Computed values

crystal	symmetry	case	method	remark	result	measured
ZrTi2Se6	-	neutral vacant Ti site in a sheet, calculated in a cell of 27 atoms	r2SCAN+D3(BJ)	doubtful	ionization energy 6.03 eV	-
Cs2NaLaBr4Cl2	I4/mmm	-	PBEsol	-	mean electronic relative permittivity 3.000; long-wavelength refractive index (mean over directions) 1.732; birefringence (extraordinary less ordinary index) -0.027	-
Hf2Co2Au	P4/mbm	(100) facet, thickness t = 3.5 Å	HSE03	-	net magnetic moment 0.22 μB/atom	-
ZrSn3S8	Cm	-	rev-vdW-DF2	-	volume 23.0 Å³/atom	-
barium tellurate (BaTeO4)	P21/c	-	r²SCAN	-	volume 17.0 Å³/atom	volume 16.71 Å³/atom (295 K, diffraction)
LaAlTaNbO8	P2	-	SevenNet-l3i5+D3(BJ) (machine-learned potential)	-	formation energy -2.92 eV/atom	-
AgFeRh4AlGa	I-4m2	-	PET-OMat-S (machine-learned potential)	-	formation energy -0.39 eV/atom	-
Zr6CoGa2	P-62m	-	r²SCAN	-	density of states within about 0.4 eV of the Fermi level 1.025 states/eV per atom	-